DFT results

TaBa2O4 [I4/mmm] by MACE-MPA-0 (machine-learned potential) → V/N 16.9 Å³/atom
rhombohedral TaBiBa2O6 by AM05 → V/N 15.6 Å³/atom
In4CO4 [Cmc2_1] by SevenNet-l3i5 (machine-learned potential) → V/N 19.1 Å³/atom
AgSi2AsP2 [Cc] by r2SCAN meta-GGA → V/N 20.2 Å³/atom
HfVIr6 [Fm-3m] by SevenNet-0 (machine-learned potential) → V/N 14.9 Å³/atom
In5Cu3Co2 [P3m1], at 12 GPa by DFT (PBEsol) (remark: doubtful: the cells may be in different spin or electronic states, so their differences needn't come from the stated change) → V/N 15.3 Å³/atom
ZrMgSi2O7 [C2] by MACE-MPA-0 (machine-learned potential) → V/N 11.9 Å³/atom
Al2CoFe4 [R-3m], at 2 GPa by DFT (PBEsol) → V/N 11.1 Å³/atom
vanadium(IV) oxide(R) by DFT (PBEsol) → V/N 9.6 Å³/atom; vs experimental value: volume = 9.77 Å³/atom (diffraction)
Cd4BeS5 [I-4], +2.25% isotropic strain within the (001) plane by r2SCAN meta-GGA → V/N 23.0 Å³/atom
Ag3Cs3P2 [R-3m] by SevenNet-0 (machine-learned potential) → V/N 33.8 Å³/atom
Cu2HfSe3 [C2/m] by DFT (PBEsol) → V/N 20.1 Å³/atom
Bi2ScLi3 [P-3m1] by DFT (PBEsol) → V/N 20.5 Å³/atom
PbAu2Ag [Cmc2_1] by HSE06 hybrid DFT → V/N 21.0 Å³/atom
Sn6Au3Pd [P3m1], -0.8% isotropic strain within the (0001) plane by SevenNet-0 (machine-learned potential) → V/N 24.4 Å³/atom
C8H7SbO2 [P2_1] by rVV10 → V/N 11.6 Å³/atom
MgCo2RhSc4 [R-3m] by PET-OMat-S (machine-learned potential) → V/N 17.2 Å³/atom
V3CrP4 [Pm] by PET-OMat-S (machine-learned potential) → V/N 13.1 Å³/atom
TiZn6O8 [Fm-3m] by HSE06 hybrid DFT → V/N 10.5 Å³/atom
Zn3Hg2SSe4 [R3m] by HSE06 hybrid DFT → V/N 24.9 Å³/atom
In2Sr3O6 [I4/mmm] by HSE06 hybrid DFT → V/N 15.8 Å³/atom
W8Ta2Hf [C2/m] by HSEsol → V/N 16.2 Å³/atom
tetragonal strontium tin oxide, -1.5% isotropic strain within the (001) plane by rigid-ion Morse (force field) → V/N 13.1 Å³/atom; vs experimental value: unstrained SrSnO3 (Pnma): volume = 13.13 Å³/atom (diffraction)
C4H10Cl2N10Zn [C2/c] by r2SCAN+rVV10 → V/N 10.6 Å³/atom; vs experimental value: volume = 11.06 Å³/atom (120 K, diffraction)